DFT results

vdW-DF-cx predicts that B2 Ga2 N3 P1 (space group Pmm2) (external pressure of 6 GPa) has a D(E) averaged from about 0.2 eV below to about 0.2 eV above EF of 0.187 states/eV per atom.
GGA-PBEsol predicts that AlB2-type vanadium diboride (space group P6/mmm) has a volume per atom of 8 Å³ per atom. When VB2 (P6/mmm) is measured, the volume is 7.82 Å³/atom (diffraction).
GGA-PBEsol predicts that Cs2 Cu1 F4 (space group I4/mmm) has a lattice parameter a of 4.268 Å, a c-axis lattice parameter of 14.18 Å, a ρ of 5.210 g/cm3 and an avg. NN distance rNN of 2.287 Å. Experiment gives it a = 4.403, c = 14.032 Å (K2NiF4 type, diffraction).
MACE-MPA-0 (machine-learned potential) gives Cr2 Se1 Te1 (space group P3m1) (remark: not the ground state) a volume per atom of 21 Å³ per atom.
PBEsol0 predicts that Ga1 In1 N3 Sc1 (space group C2/m) (remark: doubtful: it includes the strain energy of another functional's geometry) has a total energy with respect to the Imm2-ordered phase of -8.160 meV per atom.
PET-MAD-S 1.6+D3(BJ) (machine-learned potential) gives As1 In6 P4 Sb1 (space group C2) (strained +1.8% in shear between [100] and [010]) a strain energy Es of 0.876 meV per atom and a stress in shear of 0.621 GPa.
optB88-vdW predicts that NiPS3 (space group C2/m) has a calculated direct band gap of 0.696 eV. As measured, it has a band gap of 1.6 eV.
PET-OMat-S (machine-learned potential) predicts that CdHgBe2Se4 (space group P3m1) has a C44 of 23.17 GPa.
DFT-LDA predicts that InP (indium monophosphide) (uniaxial strain ε = -1% along [110]) has a calculated band gap of 0.2 eV. In experiments on unstrained InP (F-43m), the band gap is 1.35 eV (300 K).
GGA-PBEsol predicts that Bi3 Eu1 (space group P4/mmm) (+0.75% (001) biaxial strain) (remark: doubtful: the k-mesh, or the interpolation on it, may be too coarse) has a lattice parameter a of 4.932 Å, a c-axis lattice parameter of 4.918 Å, an avg. NN distance rNN of 3.482 Å, a distance from bismuth to the closest atom in its first coordination shell of 3.482 Å and a first-shell Bi bond distance (max.) of 3.488 Å.
SevenNet-0 (machine-learned potential) gives Cs1 F2 K1 (space group R3̄m) a volume per atom of 24 Å³ per atom.
r²SCAN predicts that a 2D slab of GeS (germanium(II) sulfide) (biaxial in-plane strain ε = -1.2%) has an avg. NN distance rNN of 2.395 Å, a vertical distance between the top and bottom atoms of 2.612 Å, a distance from sulfur to the closest atom in its first coordination shell of 2.395 Å and a first-shell S bond distance (max.) of 2.412 Å.
HSE06@PBE predicts that Ge2 N4 Si1 (space group Cc) ((100) biaxial strain, ε∥ = +3%, ε⊥ = 0) has a calculated direct band gap of 3.454 eV.
GGA-PBE predicts that O6 Pb1 Sr1 Ti2 (space group I4̄2m) (uniaxial strain ε = +3% along [001]) has a volume per atom of 12 Å³ per atom.
GGA-PBE gives WMoS2Se2 (space group P-6m2) a calculated band gap of 0.6 eV. Experimentally, WMoS2Se2 (alloy, P63/mmc) has an optical gap of 1.74 eV (nanostructure, UV-Vis absorbance).
PBE+D3 gives Al1 Ga1 N1 P1 (space group P3m1) an enthalpy of formation of -0.4 eV/atom.
GGA-PBEsol gives V₅B₂Si T2 phase (-0.8% (100) biaxial strain) a calculated band gap of 0.0 eV.
GGA-PBE predicts that Al1 In1 Sb2 (space group P3m1) has a volume per atom of 33 Å³ per atom.
GGA-PBE gives H2 Hg1 O4 Sn1 (space group Pmc2₁) (remark: doubtful: it includes the strain energy of another functional's geometry) an enthalpy of formation of -1.0 eV/atom.
r²SCAN predicts that Hf2N2S (space group P63/mmc) has a lowest optical-branch frequency at the BZ center (negative for an imaginary mode) of 51.09 1/cm, an average ε∞ of 7.927 and a polarization-averaged long-wavelength refractive index of 2.815.
rev-vdW-DF2 gives Cr1 Sn1 Te3 (space group R3̄) a largest local magnetic moment (spin contribution) of 3.008 μ_B.
GGA-PBEsol predicts that Pt1 Si2 Ti1 (space group Pmmm) has a bulk modulus of 177 GPa.
GGA-PBEsol predicts that Mg₃As₂ (trimagnesium diarsenide) (space group Pn3̄m) has a lowest optical-branch frequency at the BZ center (negative for an imaginary mode) of -48.38 1/cm and a Δn (ne − no) of 0.000.
r²SCAN predicts that Ge3 Pt4 Si1 (space group Pm) has a D(E) averaged from about 0.2 eV below to about 0.2 eV above EF of 0.223 states/eV per atom.